* ZnInAsTe (R3m), (01-18) surface: r2SCAN E_surf 0.5 J m-2
* BeHCl (Cmc21): HSE06 with spin-orbit coupling HSE06 direct–fundamental gap difference including SOC 0.23 eV, decrease in the HSE06 bandgap on including SOC 0.00 eV
* Cd2Pd6H (Fm-3m): r2SCAN bulk modulus K 154 GPa
* Cd5Se4S (P3m1): Boltzmann equation in r²SCAN anisotropy factor κ_lat(max)/κ_lat(min) at T = 300 K from the BTE with the r2SCAN meta-GGA 1.21, lattice thermal conductivity along the least conductive direction at 300 K (BTE, r2SCAN) 4.86 W/m-K, average phonon linewidth-to-frequency ratio at 300 K from the Boltzmann transport equation with r2SCAN 2.50 %, average κL (r2SCAN, 300 K) 5.5 W/m-K
* Fe5Mn (Cmmm), double counting: fixed, bands: r2scan, kelvin: 600: r²SCAN+DMFT at 600 K with a fixed double counting, paramagnetic, with an assumed rate for phonons ρ(T = 600 K) calculated within DMFT 80 micro-ohm cm, S(600 K) from paramagnetic DMFT -1 μV/K
* Ti5Ge3 (P63/mcm): PBEsol Allen–Dynes logarithmic average frequency 21.3 meV, twice the first moment of the Eliashberg function α²F(ω) 150 meV²
* (10-10) Al3Hf5C surface (P63/mcm): r2SCAN E_vac − EF 4.7 eV
* NbMoS4 (Pm), (001) surface: r²SCAN+rVV10 E_surf 0.2 J m-2
* RuRbF6 (R-3m): HSE06 theoretical lowest direct bandgap 3.93 eV, theoretical band gap including spin-orbit coupling 3.83 eV
* ZnMg2BN3 (P63/mmc): r2SCAN net magnetization 0.0 μB/atom
* TiHfN2 (R-3m): r2SCAN transport spin polarization (negative if minority spins dominate) 0.00 %, smallest principal value of the plasma frequency tensor 6.27 eV, max. eigenvalue of the ωp tensor 7.31 eV, resistivity–MFP product 7.5 10⁻¹⁶ Ω m², best-axis resistivity scaling figure of merit ρ0 × λ 7.0 10⁻¹⁶ Ω m², ρ × λ (worst-case axis) 8.7 10⁻¹⁶ Ω m²
* ZnMg2SeS2 (Cmc21): r²SCAN+rVV10 atomic volume 23 A^3/atom
* Rb3NaRu2O8 (P-3m1): r2SCAN net magnetization 0.0 μB/atom
* WLa6O12 (R-3): HSE06 theoretical energy gap 4.6 eV
* RuMo5Nb6 (Immm): r2SCAN net magnetization 0.0 μB/atom
* BiCa2F (P21/c): r2SCAN theoretical lowest direct bandgap 1.53 eV
* wurtz-stannite HgCu2SiS4, pair: Cu Hg: a learned potential ML-potential energy change for the most favourable interchange of two atoms (ML-relaxed cells, not DFT-relaxed) 0.41 eV, E(lowest other ordering) − E(crystal) from an ML potential (ML-relaxed cells without DFT relaxation, smallest cells only unless clearly negative in another) 11 meV/atom
* Al8CoY2 (P4/mmm): r2SCAN shear modulus G 76 GPa, tensile modulus 179 GPa
* CdSc2S4 (Fd-3m), (311) surface: r2SCAN E_surf 0.7 J m-2
* GaInS3 (P61): r²SCAN+rVV10 bulk modulus K 36 GPa
* SrSn3Te4 (R-3m): r²SCAN+rVV10 theoretical Kane energy at the minimum direct band gap 0.46 eV
* Cu3Ag3P2S8 (P1): HSE06 theoretical lowest direct bandgap 2.53 eV; vs experimental value: Ag1.5Cu1.5PS4 (alloy, Pmn21): band gap = 2.37 eV (diffuse reflectance)
* SbO3H (P21/c), temperature: 300: HSE06 κph at 300 K along the most thermally conductive direction, from the BTE at the HSE06 level 13.00 W/m-K, average isotopically pure lattice thermal conductivity at 300 K (BTE, HSE06) 11.92 W/m-K, relative contribution of four-phonon processes to the scattering of heat-carrying modes at 300 K, from the Boltzmann transport equation with HSE06 10.8 %, phonon MFP at 50% of cumulative κL at 300 K from the HSE06 Boltzmann transport equation 61.5 nm, lattice thermal conductivity κa at 300 K (Boltzmann transport, HSE06 hybrid functional) 12.23 W/m-K, κ_lat along the b axis at 300 K from the phonon Boltzmann equation in HSE06 12.64 W/m-K
* Bi2WO6 (C2/m): HSE06 ΔEf -1.6 eV atom⁻¹; vs experimental value: Bi2WO6 (Pca21): formation enthalpy = -1.659 eV/atom (oxide-melt solution calorimetry)
* ZnMg2O3 (Immm): HSE06 theoretical energy gap 4.8 eV
* CaMg5P4 (P-3m1): r2SCAN theoretical lowest direct bandgap 2.63 eV
* Li4RhH4 (I4/m): r2SCAN bulk modulus K 42 GPa
* calcium ferrite-type Sc2SrO4, temperature: 300, grain: 20, mass of: Sr, mass: 40.1: Boltzmann equation in r²SCAN, with Sr's mass set to 40.1 off-diagonal share of the phonon thermal conductivity at 300 K from r2SCAN Boltzmann transport with one atomic species assigned a different mass 8.17 %, four-phonon contribution to the total scattering rate of heat-carrying phonons at 300 K with one element's mass modified (BTE, r2SCAN) 4.4 %, phonon mean free path at 50% cumulative lattice thermal conductivity at 300 K (BTE, r2SCAN, one element's mass changed) 25.6 nm, κL along a at 300 K (BTE, r2SCAN, one element's mass modified) 6.63 W/m-K, κl,b (300 K, BTE, r2SCAN, mass substitution on one element) 12.93 W/m-K, c-axis lattice thermal conductivity at 300 K from the Boltzmann transport equation in r2SCAN with the atomic mass of one element altered 6.28 W/m-K
* (111) Zr2Zn3O7 surface (Cmc21): r2SCAN E_surf 1.2 J m-2
* chalcopyrite GaAgTe2: HSE06 theoretical lowest direct bandgap 1.19 eV, theoretical band gap including spin-orbit coupling 0.97 eV, mass density 5.82 g/cc, signed distance to the hull of all other phases (positive above) -61 meV/atom; vs experimental value: band gap = 1.32 eV (chalcopyrite, 300 K), density = 5.96 g/cm³ (chalcopyrite)
* WC-type ZrSe (P-6m2): r2SCAN ΔEf -1.6 eV atom⁻¹
* (10-11) Zr5Sb3S surface (P63/mcm): PBEsol E_vac − EF 3.8 eV